| formula | symmetry | system | method | remark | result | expt. |
|---|---|---|---|---|---|---|
| NiGaSn | F-43m | - | DFT (PBEsol) | - | bulk modulus 104 GPa | - |
| Pb₆STe₅ | C2/m, monoclinic | - | DFT (PBEsol) | - | lattice constant a 23.31 Å; lattice constant b 4.493 Å; lattice constant c 7.779 Å; density 8.273 g/cm³; mean distance to the nearest neighbour 3.124 Å; β of the conventional cell 109.5 ° | - |
| W₂VTi | Cmmm, orthorhombic | - | BEEF-vdW | - | density of states within about 0.2 eV of the Fermi level 1.250 states/eV per atom; mean Fermi velocity 3.405 10⁵ m/s | - |
| Bi₂S₂Te | I4/mmm, tetragonal | - | DFT (PBEsol) | - | lowest optical phonon at the zone centre (negative if imaginary) -49.57 cm⁻¹ | - |
| K2ZrRuO6 | Fm-3m | - | DFT-LDA | doubtful: it includes the strain energy of another functional's geometry | energy of formation -2.30 eV per atom | - |
| Sn₂Be₂P₃Sb | C2, monoclinic | - | PET-OMat-S (machine-learned potential) | - | energy of formation -0.15 eV per atom | - |
| Be₂Li₂PAs | P6̄m2, hexagonal | - | rSCAN | - | mean electron mass 0.31 electron masses | - |
| Zn₂Mg₂Sr₂Si₃Ge | C2, monoclinic | - | DFT (r2SCAN) | - | volume 20.9 Å³ per atom | - |
| Al₃GaN₃As | Cm, monoclinic | at 2 GPa | SevenNet-0 (machine-learned potential) | without LO-TO splitting | top optical phonon 594 cm⁻¹ | - |
| Nb₃TaN₄O₄ | P1, triclinic | - | DD-RSH-CAM | - | computed band gap 3.02 eV | - |
| AlCuRu₂ | P4mm, tetragonal | - | DFT (PBEsol) | - | density of states within about 0.2 eV of the Fermi level 0.602 states/eV per atom; mean Fermi velocity 2.395 10⁵ m/s; shear modulus (Hill average) 107.2 GPa; Young's modulus (Hill average) 277.1 GPa; elastic constant C11 362.2 GPa; elastic constant C12 136.9 GPa | - |
| Rh₂Ru₄MoTa | P4/mmm, tetragonal | - | BEEF-vdW | - | density of states within about 0.2 eV of the Fermi level 0.947 states/eV per atom | - |
| W₂VTa | P2/m, monoclinic | same cell size and shape as TaNbW₂ | DFT (r2SCAN) | - | electron-phonon coupling constant λ 0.651; electrons' mean free path at 300 K 5.748 nm | - |
| BSeF | R3m, rhombohedral | - | DFT-LDA | - | elastic constant C13 8.72 GPa; elastic constant C33 43.17 GPa; elastic constant C44 8.57 GPa; Poisson's ratio (Hill average) 0.231 | - |
| FeNiCo | Imm2, orthorhombic | - | DFT (PBEsol) | - | Poisson's ratio (Hill average) 0.315; longitudinal speed of sound in a polycrystal 6.179 km/s; transverse speed of sound in a polycrystal 3.209 km/s; elastic Debye temperature 485.7 K | FeNiCo (alloy, Fm-3m): Poisson's ratio = 0.34 (isotropic average from single-crystal sound velocities) |
| BiTe₃ | P4/mmm, tetragonal | - | PET-MAD-S 1.6 (machine-learned potential) | - | volume 33.1 Å³ per atom | - |